DFT results

formula, symmetry, case, theory, remark, result, experiment
delafossite PdCoO2, R-3m, "+2.4% biaxial strain in the (0001) plane, other dimensions held", HSE, -, "density of states within about 0.2 eV of the Fermi level 0.082 states/eV per atom; energy relative to the unstrained cell 16.85 meV/atom; mean in-plane stress, positive in tension 10.48 GPa", -
TaRu₅Si₄, "P4/mmm, tetragonal", -, HSEsol, doubtful, lowest optical phonon at the zone centre (negative if imaginary) -34.94 cm⁻¹, -
TaMo₅, "Cmmm, orthorhombic", -, PBEsol+SOC, -, density of states within about 0.2 eV of the Fermi level 0.522 states/eV per atom, -
NbTaSi₂C₄, "P3m1, trigonal", [112̄0] axis strained uniaxially by -2.4%, r²SCAN, -, mean transverse strain 0.562 %, -
Hf₂PdSi₂, "Immm, orthorhombic", under an applied pressure of 4.5 GPa, PET-OMat-S (machine-learned potential), -, lowest optical phonon at the zone centre (negative if imaginary) 96.44 cm⁻¹, -
MoSTe, "P6̄m2, hexagonal", -, r2SCAN+D3(BJ), without LO-TO splitting, highest zone-center phonon 439 cm⁻¹, -
BeZr, "Cmcm, orthorhombic", -, r²SCAN, -, "density of states within about 0.2 eV of the Fermi level 1.262 states/eV per atom; mean Fermi velocity 2.761 10⁵ m/s; Drude plasma energy (mean over directions) 4.615 eV; resistivity times mean free path, ρλ (mean over directions) 7.536 10⁻¹⁶ Ω m²", -
BaCaBi₂O₄I₂, "Amm2, orthorhombic", -, SevenNet-0 (machine-learned potential), -, volume 24.4 Å³ per atom, -
ordered Mg₀.₅Zn₀.₅O, "Pmmn, orthorhombic", +0.75% equibiaxial strain in (100), PET-OMat-S (machine-learned potential), -, volume 10.0 Å³ per atom, -
hcp Cd, P63/mmc, at 1.5 GPa, r²SCAN, -, lowest optical phonon at the zone centre (negative if imaginary) 39.40 cm⁻¹; resistivity from phonons at 300 K (in the basal plane) 9.283 μΩ cm; resistivity from phonons at 300 K (along c) 14.87 μΩ cm; electron-phonon coupling constant λ 0.639; electrons' mean free path at 300 K 12.30 nm, "Cd (P63/mmc) at ambient pressure: electron–phonon coupling constant 0.4 (empirical, from tunnelling, Tc and specific heat); Cd (hcp, P63/mmc) at ambient pressure: resistivity 6.54 μΩ cm (in the basal plane, 298 K); Cd (hexagonal, P63/mmc) at ambient pressure: resistivity 7.79 μΩ cm (single crystal, along c, 273 K)"
Zn₂CdAl₂, "I4/mmm, tetragonal", -, PET-MAD-S 1.6 (machine-learned potential), -, volume 17.9 Å³ per atom, -
Cd2Sn2P3Sb, C2, -, mBJ, -, electron effective mass 0.08 electron masses, -
BaSrAg4S4, C2/m, -, GGA-PBEsol, -, bulk modulus 64 GPa, -
MgZn₃Zr₄Rh₄, "I4mm, tetragonal", -, r²SCAN, -, formation energy -0.54 eV per atom, -
NiP₂, "Pnnm, orthorhombic", -, PET-OMat-S (machine-learned potential), -, volume 13.9 Å³ per atom, NiP2 (C2/c): volume 14.59 Å³/atom (diffraction)
Zr₂NbNi₂, "Immm, orthorhombic", -, GGA-PBEsol, without LO-TO splitting, highest zone-center phonon 279 cm⁻¹, -
TiSb2O6F2, P-3, -, r2SCAN+D3(BJ), -, lowest optical phonon at the zone centre (negative if imaginary) 78.13 cm⁻¹, -
NbW, "Fd3̄m, cubic", -, rMS-RPBEl, -, formation energy -0.07 eV per atom, -
ZnZr₂N, "R3̄m, rhombohedral", -, LDA, -, formation energy -1.20 eV per atom, -
HfTa₃C₄, "Pm3̄m, cubic", -, LDA, -, density of states within about 0.2 eV of the Fermi level 0.274 states/eV per atom, -
Zr3InN, Pmmm, -, mBEEF, -, formation energy -0.97 eV per atom, -
Mg₂Si, "Fm3̄m, cubic", -, SevenNet-0+D3(BJ) (machine-learned potential), without LO-TO splitting, highest zone-center phonon 254 cm⁻¹, highest zone-centre phonon 267 cm⁻¹ (at 300 K)
Ir₂ZnGa, "P4/mmm, tetragonal", -, GGA-PBEsol, without LO-TO splitting, highest zone-center phonon 251 cm⁻¹, -
CsRbK2ZnAs2, R3m, -, HSE, -, computed smallest direct gap 1.318 eV; hole mass (harmonic mean over directions) 1.455 m_e, -
HfCoGe₂, "P4/nmm, tetragonal", +4.5% equibiaxial strain in (110), HSE, "doubtful: the k-mesh, or the interpolation on it, may be too coarse", density of states within about 0.2 eV of the Fermi level 0.297 states/eV per atom, -
LiGaS₂, "I4̄2d, tetragonal", -, r²SCAN, -, volume 20.0 Å³ per atom, LiGaS2 (Pna21): volume 19.90 Å³/atom (diffraction)
B₃As₂Sb, "Imm2, orthorhombic", -2.4% equibiaxial strain in (010), r²SCAN, -, "energy relative to the unstrained cell 18.50 meV/atom; mean in-plane stress, positive in tension -8.414 GPa", -
hexagonal diamond Si, -, +3% equibiaxial strain in (101̄0), B3LYP, -, computed smallest direct gap 2.152 eV, unstrained Si (Fd-3m): smallest direct gap 3.4 eV (300 K)
ordered AlP₀.₅Sb₀.₅, "R3m, rhombohedral", under an applied pressure of 4 GPa, LDA, -, volume 22.8 Å³ per atom, -
orthorhombic GeTe, -, +3% equibiaxial strain in (001), LDA, -, computed smallest direct gap 0.678 eV, -
PbGeSnSSe₂, "Amm2, orthorhombic", -, mBJ, doubtful: the gap is so narrow that the bands may be inverted, electron effective mass 0.21 electron masses, -
tetragonal PbTiO₃, "P4mm, tetragonal", +3% equibiaxial strain in (100), LDA, -, volume 12.4 Å³ per atom, "unstrained PbTiO3 (P4mm): volume 12.67 Å³/atom (158 K, diffraction)"